* LiCaAlF6 (P-31c): PBE0@PBE theoretical bandgap 10.66 eV; vs experiment: band gap = 12.65 eV (single crystal, synchrotron VUV reflection and luminescence excitation spectra)
* ordered Sn0.5Ge0.5S, 2D sheet: HSE06@PBE theoretical bandgap 1.47 eV
* ZrMoN2 (P-3m1): revPBE theoretical bandgap 0.00 eV
* Sn3Ge2SiN8 (C2/m), +1% axial strain in the [001] direction: DFT (PBEsol) theoretical bandgap 1.01 eV
* germanium antimonide (F-43m): PW91 theoretical bandgap 0.00 eV
* W2Se3S, sheet, -1% biaxial strain in its plane: DFT (PBE) theoretical bandgap 1.66 eV
* MnRhSb6 (C2/m), at the lattice parameters of MnCoSb6: DFT (PBEsol) theoretical bandgap 0.00 eV
* silicon carbide (P6_3mc), +1.6% biaxial strain in (0001), no Poisson relaxation: DFT (PBEsol) theoretical bandgap 1.81 eV; vs experiment: unstrained SiC (4H polytype, P63mc): band gap = 3.26 eV
* HfNbN2 (P-6m2), at the lattice parameters of TiNbN2: DFT (PBEsol) theoretical bandgap 0.00 eV
* TiSTe, 2D sheet: r²SCAN+SOC theoretical bandgap 0.00 eV
* Sn2Si3Ge5 (R3m), +1.5% uniaxial strain along [0001], other dimensions held: DFT (PBE) theoretical bandgap 0.00 eV
* AgAuSe (Fddd), at the lattice parameters of AgAuTe: PBE+D3(BJ) (remark: doubtful: so small a gap may close between the k-points) theoretical bandgap 0.03 eV
* cubic lanthanum aluminate (Pm-3m), -0.8% equibiaxial strain in (001): HSE06@PBE theoretical bandgap 5.05 eV; vs experiment: unstrained LaAlO3 (perovskite, R-3c): band gap = 5.6 eV
* orthorhombic perovskite barium titanate, +1.5% axial strain in the [001] direction: hybrid DFT (HSE06) theoretical bandgap 3.62 eV; vs experiment: unstrained BaTiO3 (tetragonal, P4mm): band gap = 3.3 eV
* ordered Na1.5Li1.5P (P3m1): DFT (PBE) theoretical bandgap 1.11 eV
* GeSi2O6 (C222), under 3 GPa: HSE06@PBE theoretical bandgap 6.70 eV